First-principles data

With rev-vdW-DF2, we obtain for Sn2S3Se (P-1) (-3.6% biaxial strain in the (001) plane, other dimensions held) (remark: doubtful: the gap is so narrow that the bands may be inverted) an effective mass of electrons of 0.32 m_e.
Calculations on MnFe2In3 (P4/mmm) with PBEsol (remark: not the ground state) yield a ρ of 8.817 g cm⁻³, a mean NN distance of 2.787 Å, a unit-cell edge length a of 2.912 Å, a c lattice constant of 11.35 Å and a mean Fe-site bond distance (CN = 14) of 2.958 Å.
Calculations on ZrO5 (Cmcm) with rev-vdW-DF2 yield a DOS near EF (about ±0.4 eV) of 0.781 states/eV per atom.
Calculations on Li3MgTl4 (P-4m2) with LDA yield a DOS near EF (about ±0.2 eV) of 0.433 states/eV per atom.
With r2SCAN, we obtain for Heusler Co2FeSi a V/N of 11.0 Å^3/atom.
With HSEsol, we obtain for Al2NiW3 (C2) (P = 8 GPa) a DOS near EF (about ±0.2 eV) of 0.445 states/eV per atom.
With PBEsol, we obtain for Al9CoNbRu (R3) a V/N of 14.8 Å^3/atom.
Calculations on SmAuO3 (Pm-3m) with PBEsol yield a calculated bandgap energy of 0.00 eV.
With PBEsol, we obtain for AlMn3Ta2 (Cmmm) (ε_biax = +2.4% in the (001) plane) a unit-cell edge length a of 4.291 Å, a b-axis length of 12.93 Å, a c lattice constant of 2.980 Å, a ρ of 11.12 g cm⁻³, a mean NN distance of 2.592 Å and a d_min(Al–first shell) of 2.612 Å.
With WC, we obtain for Ag2CaLi2Sb2 (R-3m) (keeping the Li2CaAg2As2 lattice) a DOS near EF (about ±0.2 eV) of 0.157 states/eV per atom.
Calculations on Al5Co2Nb (I4/mmm) with PET-OMat-S (machine-learned potential) (remark: without LO-TO splitting) yield a maximum zone-center phonon frequency (no LO-TO splitting) of 382 cm-1.
Calculations on Bi2O6W (Aea2) with r2SCAN yield a directionally averaged hole effective mass (harmonic mean) of 4.274 m_e.
Calculations on an atomically thin sheet of BiGeSbTe4 with sX-LDA (remark: doubtful) yield an IP of 5.62 eV.
Calculations on V3Mn4Ga (R-3m) with PBEsol yield a total magnetic moment per atom of 0.24 μ_B/atom.
Calculations on GaInTe3 (P6_3/mmc) with r2SCAN yield an E_f of -0.18 eV per atom.
With r2SCAN, we obtain for C2CdHf3 (P6_3/mmc) a unit-cell edge length a of 3.289 Å, a c lattice constant of 20.27 Å, a ρ of 11.75 g cm⁻³, a mean NN distance of 2.401 Å, a d_min(Hf–first shell) of 2.225 Å and a maximum distance from Hf to its first-shell neighbors of 2.352 Å.
Calculations on GaH6Sb (Fm-3m) with HSE06 yield a DOS near EF (about ±0.2 eV) of 0.096 states/eV per atom.
With rVV10, we obtain for C2Cl2FNS (P212121) (+2.4% biaxial strain in the (001) plane) a V/N of 19.7 Å^3/atom. As measured, unstrained C2Cl2FNS (P212121) has a volume of 20.56 Å³/atom (193 K, diffraction).
Calculations on C14H8O2 (P2_1/c) (P = 0.5 GPa) with PET-OMat-S+D3(BJ) (machine-learned potential) (remark: doubtful: it relaxed to a cell whose proportions differ from the given one's by over 8%) yield a V/N of 9.1 Å^3/atom. Experimentally, C14H8O2 (P21/c) at ambient pressure has a volume of 9.86 Å³/atom (230 K, diffraction).
Calculations on Bi4Cd3Cu4Ge (P-43m) with PET-OMAD-S (machine-learned potential) yield a V/N of 21.8 Å^3/atom.
Calculations on Ba2CuLiSb2 (P-6m2) with r2SCAN yield an E_f of -0.98 eV per atom.
Calculations on AuCuIn2Sn4 (P3m1) with BLYP (remark: doubtful: it includes the strain energy of another functional's geometry) yield an E_f of 0.11 eV per atom.
Calculations on MgO3Ti (P4mm) with WC yield a calculated minimum direct band gap of 3.166 eV. In experiments on MgO3Ti (R-3), the band gap is 3.7 eV (298 K).
With r2SCAN, we obtain for Au2NbPd9 (I4/mmm) a DOS near EF (about ±0.4 eV) of 0.841 states/eV per atom.